compound & symmetry & case & theory & remark & result & experiment \\
\hline
CaCrF$_4$ & I4/mcm & FM & DFT (r2SCAN) & - & calculated bandgap 2.49 eV & - \\
Pb$_3$Ti$_2$SnO$_9$ & Pm & (001) biaxial strain, ε = +1% & DFT (PBEsol) & - & orientationally averaged effective hole mass (harmonic average) 0.585 m_e; energy difference ΔE with respect to the unstrained lattice 1.609 meV atom⁻¹; average in-plane normal stress (+ tensile, − compressive) 2.231 GPa & - \\
GeSi$_2$O$_6$ & C2 & +2.4% [001] uniaxial strain & DFT (PBE) & doubtful & orientationally averaged effective hole mass (harmonic average) 3.943 m_e & - \\
Ti$_2$Ru$_3$RhAl$_2$ & P4/mmm & (001) biaxial strain, ε = +2% & DFT (PBEsol) & - & DOS within ~0.2 eV of E$_F$ 0.383 states/eV per atom; energy difference ΔE with respect to the unstrained lattice 13.54 meV atom⁻¹; average in-plane normal stress (+ tensile, − compressive) 8.205 GPa & - \\
Be$_3$ZnSSe$_3$ & R3m & - & DFT (PBE) & - & V/N 18.0 Å3/atom & - \\
MgYAuCd & F-43m & - & PET-OMat-S (machine-learned potential) & - & enthalpy of formation -0.55 eV/atom & - \\
BaMnPBi & I4/mmm & - & DFT (PBE) & not the ground state & V/N 27.8 Å3/atom & - \\
L1₂-ordered Pt$_3$Ag & - & - & PW91 & - & V/N 16.0 Å3/atom & volume 14.83 Å³/atom (diffraction) \\
Si$_4$Ge$_3$C & P$\bar{4}$3m & +2% [111] uniaxial strain & SevenNet-0 (machine-learned potential) & - & energy difference ΔE with respect to the unstrained lattice 2.069 meV atom⁻¹; uniaxial stress σ (positive in tension) 1.816 GPa & - \\
ordered Zn$_{0.75}$Hg$_{0.25}$Se & Pm & - & HSE06+D3(BJ) & - & calculated direct gap E$_g$,dir 1.583 eV & - \\
ordered K$_{0.5}$Li$_{0.5}$TaS$_3$ & Cmmm & - & DFT (PBEsol) & - & enthalpy of formation -0.95 eV/atom & - \\
Sr2HfZrO6 & P4/mmm & - & DFT (PBEsol) & - & enthalpy of formation -3.39 eV/atom & - \\
La$_2$MoN$_2$O$_2$ & P$\bar{6}$m2 & - & LAK & doubtful & spin polarisation in the vicinity of the Fermi level 13.56 % & - \\
8H-SiC & P63mc & +1.6% biaxial strain in the (0001) plane & HSE06@PBE & - & calculated direct gap E$_g$,dir 3.872 eV & unstrained SiC (cubic, F-43m): smallest direct gap 6.0 eV (300 K) \\
Cd3Mg & R-3m & - & DFT (PBEsol) & - & V/N 21.1 Å3/atom & Cd3Mg (P63/mmc): volume 21.22 Å³/atom (diffraction) \\
GaBP$_2$ & R3m & - & SCAN & doubtful: it includes the strain energy of another functional's geometry & enthalpy of formation -0.21 eV/atom & - \\
In$_2$Al$_2$As$_3$Bi & R3m & - & SevenNet-0 (machine-learned potential) & - & enthalpy of formation -0.23 eV/atom & - \\
CdAlGaS$_4$ & P2 & +2% [100] uniaxial strain & DFT (PBE) & - & a 5.747 Å; cell parameter along the b axis 10.21 Å; c 5.621 Å; ρ 3.397 g/cm^3; mean distance to the closest neighbouring atom 2.328 Å; shortest Cd–X distance (X in the first shell) 2.574 Å & - \\
K2GeSnBr6 & P4/m & at 4 GPa & DFT (LDA) & - & a 7.234 Å; c 5.412 Å; ρ 4.391 g/cm^3; mean distance to the closest neighbouring atom 2.761 Å; mean Ge-site bond distance (CN = 6) 2.647 Å & - \\
Gd$_2$Rh$_{12}$As$_7$ & P$\bar{3}$ & - & PBE+U & - & V/N 16.1 Å3/atom & - \\
TaNb$_5$N$_6$ & Pmm2 & +1% [100] uniaxial strain & DFT (PBE) & - & d$_{max}$ from Ta to its first coordination shell 2.235 Å; strain averaged over the two transverse directions -0.246 % & - \\
ordered HgS$_{0.5}$Se$_{0.5}$ & P$\bar{4}$m2 & -0.5% [001] uniaxial strain & DFT (r2SCAN) & - & V/N 27.9 Å3/atom & - \\
Ca$_2$TiMnO$_6$ & Fm$\bar{3}$m & - & hybrid DFT (HSE06) & not the ground state & calculated bandgap 2.75 eV & - \\
ordered In$_{0.5}$Ga$_{0.5}$P$_{0.75}$As$_{0.25}$ & Pmm2 & -2% [100] uniaxial strain & DFT (LDA) & - & V/N 22.6 Å3/atom & - \\
NiCuAl$_2$ & Imm2 & +0.5% [001] uniaxial strain & DFT (PBEsol) & - & V/N 12.7 Å3/atom & - \\
eldfellite (NaFeS$_2$O$_8$) & - & - & DFT (PBEsol) & - & net magnetic moment μ 0.42 μB per atom & - \\
HfTi3NbN5 & I4mm & - & PET-OMat-S (machine-learned potential) & - & single-crystal elastic constant C44 108.9 GPa; Poisson's ratio (Hill) 0.280; polycrystalline longitudinal elastic wave velocity v$_l$ 7.685 km/s; polycrystalline transverse sound velocity 4.247 km/s; Debye characteristic temperature from elastic data 644.9 K & - \\
wurtzite GaN & P63mc & on the lattice of AlN & DFT (PBE) & - & G$_H$ 104.8 GPa; Young's modulus (Voigt–Reuss–Hill average) 277.1 GPa; single-crystal elastic constant C11 410.4 GPa; single-crystal elastic constant C12 202.3 GPa; single-crystal elastic constant C13 167.1 GPa & unstrained GaN (P63mc): Young's modulus 295 GPa (nanoindentation); unstrained GaN (hexagonal, P63mc): shear modulus 121 GPa (Voigt average of measured single-crystal stiffnesses), C11 377 GPa (single crystal); unstrained GaN (wurtzite, P63mc): C12 145 GPa (single crystal, bulk), C13 110 GPa (298 K) \\
ordered Ge$_{0.25}$Si$_{0.75}$O$_2$ & Immm & - & DFT (PBEsol) & - & d$_{max}$ from O to its first coordination shell 1.884 Å & - \\
ZrSeTe & - & sheet & DFT (PBE) & - & mean distance to the closest neighbouring atom 2.762 Å; out-of-plane distance between the outermost atoms 3.661 Å; a 3.889 Å; cell parameter along the b axis 6.741 Å; mean Zr-site bond distance (CN = 8) 3.055 Å & - \\
ZrVN$_2$ & P$\bar{3}$m1 & - & hybrid DFT (HSE06) & - & net magnetic moment μ 0.39 μB per atom & - \\
HgZn2Te3 & P3m1 & - & PBE+D4 & doubtful: it includes the strain energy of another functional's geometry & enthalpy of formation -0.27 eV/atom & - \\